First-principles data

According to r2SCAN+SOC, HfZrN (space group Cmmm) (+2% strain applied along the [010] axis) has a near-Fermi-level density of states (DOS, window half-width ≈ 0.2 eV) of 0.423 states/eV per atom, a strain energy E_s of 5.668 meV atom⁻¹ and a uniaxial normal stress (compression negative) of 5.687 GPa.
At the PBE+D3(BJ)-ATM+SOC level, HfSiSe (space group P4/nmm) (+2% biaxial strain in the (001) plane) shows an average in-plane stress (tensile positive) of 4.633 GPa.
At the GGA-PBE level, Ag2Li2Cl3Br (space group Pmm2) shows a formation enthalpy of -1.09 eV/atom.
According to GGA-PBE, willemite-II Si3N4 (space group I-43d) (+1.2% strain applied along the [111] axis) (remark: doubtful) has a direction-averaged hole mass m_h (harmonic mean) of 1.332 m0.
According to GGA-PBEsol, TiTaO4 (space group P-421m) (-2.25% biaxial strain in the (001) plane) has a total magnetic moment per atom of 0.16 μB per atom.
At the PW91 level, a 2D form of W3S5Se (remark: doubtful) shows an electron affinity (EA) of 3.56 eV.
According to GGA-PBE, Pb2MgS3 (space group P-3m1) has a mass density of 6.204 g/cm^3, a nearest-neighbor distance averaged over all atoms of 2.854 Å, a length of lattice vector a of 4.041 Å, a c-axis lattice parameter of 20.25 Å and an average of the 6 shortest interatomic distances from the Mg site of 2.724 Å.
According to GGA-PBEsol, Zn2BiNbN4 (space group Pm) (under biaxial strain of -0.75% in the (010) plane) has a length of lattice vector a of 5.290 Å, a unit-cell parameter b of 3.196 Å, a c-axis lattice parameter of 6.142 Å, a mass density of 7.816 g/cm^3, a nearest-neighbor distance averaged over all atoms of 1.997 Å and a minimum first-shell coordination distance d_min of N of 1.817 Å.
According to DFT-LDA, ScVCd (space group I4mm) has a near-Fermi-level density of states (DOS, window half-width ≈ 0.2 eV) of 0.770 states/eV per atom and a ⟨v_F⟩ of 2.573 10⁵ m/s.
According to GGA-PBEsol, In2Al3P4As (space group R3m) has a bulk modulus K of 75 GPa.
According to GGA-PBE, Ga3Al3NAs5 (space group Pmm2) (under biaxial strain of -1.6% in the (001) plane) has a cell volume per atom of 20.9 Å3/atom.
According to GGA-PBEsol, AsNbO4 (space group Pna2_1) (+1.6% strain applied along the [001] axis) has a length of lattice vector a of 5.435 Å, a unit-cell parameter b of 4.881 Å, a c-axis lattice parameter of 12.01 Å, a mass density of 4.835 g/cm^3, a nearest-neighbor distance averaged over all atoms of 1.858 Å and a minimum first-shell coordination distance d_min of Nb of 1.847 Å.
At the r²SCAN level, HfTiSnSiO8 (space group I-4m2) (remark: doubtful: the k-points may have missed a band edge, or a crossing of bands) shows an average electron effective mass of 2.94 m0.
According to GGA-PBEsol, Hf3TiC4 (space group Pmmm) (+1% biaxial strain in the (001) plane) has a theoretical band gap E_g of 0.00 eV.
According to GGA-PBEsol, HgMnSSe (space group Cm) (under biaxial strain of +3% in the (001) plane) has a maximum first-shell Mn–neighbour separation r_max of 2.538 Å and a perpendicular strain ε_⊥ along the (001) normal of -2.801 %.
At the GW (G₀W₀@LDA) level, 2H-WSe2 (+1% biaxial (0001) strain at constant perpendicular cell length) (remark: doubtful) shows a theoretical band gap E_g of 0.71 eV. In the lab, unstrained WSe2 (2H, P63/mmc) shows a band gap of 1.2 eV.
At the PET-OMAD-S (machine-learned potential) level, MgCd5S3Se3 (space group P3m1) shows a formation enthalpy of -0.71 eV/atom.
According to MS2, inverse perovskite LiBaF3 (+1.5% [110]/[001] shear strain) has a strain energy E_s of -0.267 meV atom⁻¹ and a shear stress component of 0.775 GPa.
At the rev-vdW-DF2 level, CuBr2 (space group P-3m1) (remark: without LO-TO splitting) shows an ω_max(Γ) of 159 cm⁻¹.
At the GGA-PBEsol level, CdMnSe2 (space group R-3m) (-1.2% biaxial strain in the (0001) plane) shows a cell volume per atom of 20.4 Å3/atom.
According to PET-OMAD-S (machine-learned potential), Ag9In5 (space group P3m1) has a formation enthalpy of 0.07 eV/atom.
According to revPBE, BiSH (space group P4/nmm) has a direction-averaged hole mass m_h (harmonic mean) of 0.507 m0.
At the WC level, Ni3Ag2Cu7 (space group P-4m2) (remark: doubtful) shows a near-Fermi-level density of states (DOS, window half-width ≈ 0.4 eV) of 0.571 states/eV per atom.
According to PBE+U, Eu3Pd12Ag8P6 (space group Fm-3m) has a maximum local spin moment of 6.740 μ_B.
At the GGA-PBEsol level, BaSr2Nb3O9 (space group P4/mmm) shows a mass density of 6.174 g/cm^3, a nearest-neighbor distance averaged over all atoms of 2.178 Å, a length of lattice vector a of 4.040 Å, a c-axis lattice parameter of 12.12 Å and an average of the 6 shortest interatomic distances from the Nb site of 2.020 Å.
At the GGA-PBE level, Zr4CN3 (space group R-3m) (under biaxial strain of +1.5% in the (10-10) plane) shows a theoretical band gap E_g of 0.00 eV.
According to GGA-PBE, MgZn3Sn2Si2N8 (space group C2) (+2.4% strain applied along the [100] axis) has a direction-averaged hole mass m_h (harmonic mean) of 1.193 m0, a strain energy E_s of 4.159 meV atom⁻¹ and a uniaxial normal stress (compression negative) of 4.567 GPa.
At the GGA-PBEsol level, a sheet of ZrTiSn2S8 (+1.5% biaxial strain in its plane) shows a direction-averaged hole mass m_h (harmonic mean) of 0.639 m0, a strain energy E_s of 3.561 meV atom⁻¹ and an avg. in-plane σ_2D (tension > 0) of 1.180 N/m.
At the GGA-PBE level, HfTiV2O8 (space group P2) (+1.6% biaxial strain in the (001) plane) shows a length of lattice vector a of 5.517 Å, a unit-cell parameter b of 5.529 Å, a c-axis lattice parameter of 5.515 Å, a mass density of 5.207 g/cm^3, a nearest-neighbor distance averaged over all atoms of 1.942 Å and a minimum first-shell coordination distance d_min of V of 1.926 Å.
At the GGA-PBE level, FeCoB2 (space group Amm2) shows a maximum first-shell B–neighbour separation r_max of 1.836 Å.
At the MACE-MPA-0+D3(BJ) (machine-learned potential) level, LaHfNO2 (space group Pmma) shows a formation enthalpy of -2.94 eV/atom.
According to GGA-PBEsol, Ti2NbMoAl12 (space group Pmmm) (-1.5% biaxial strain in the (100) plane, other dimensions held) has a nearest-neighbor distance averaged over all atoms of 2.664 Å, a minimum first-shell coordination distance d_min of Ti of 2.663 Å and a maximum first-shell Ti–neighbour separation r_max of 2.823 Å.